DFT results

compound  space group  case  method  remark  result  measured
PbZrO₃  Pm-3m  with the lattice vectors of PbTiO₃  GGA-PBEsol  -  lowest optical phonon at the zone centre (negative if imaginary) -218.4 cm⁻¹  -
Ta₅NbN₆  Cm  -  GGA-PBEsol  -  formation energy -1.34 eV per atom  -
antiperovskite La₃InC  -  -  GGA-PBEsol  -  formation energy -0.32 eV per atom  -
Sn₆C₅Ge  Pmm2  -  optB86b-vdW  doubtful: it includes the strain energy of another functional's geometry  formation energy 0.72 eV per atom  -
RuNiAl₄  I4/mmm  -  PET-OMat-S (machine-learned potential)  -  volume 16.2 Å³ per atom  -
PbSnPCl  R3m  -  PET-OMat-S (machine-learned potential)  -  elastic constant C44 16.33 GPa  -
V₂AlC MAX phase  P6₃/mmc  -  r²SCAN  -  volume 11.8 Å³ per atom  -
BaSrTi₂O₆  P4/mmm  uniaxial [110] strain of +2%, laterally clamped  GGA-PBE  -  calculated band gap 1.71 eV  BaSrTi2O6 (alloy, Pm-3m): band gap = 3.46 eV (film, optical absorption edge)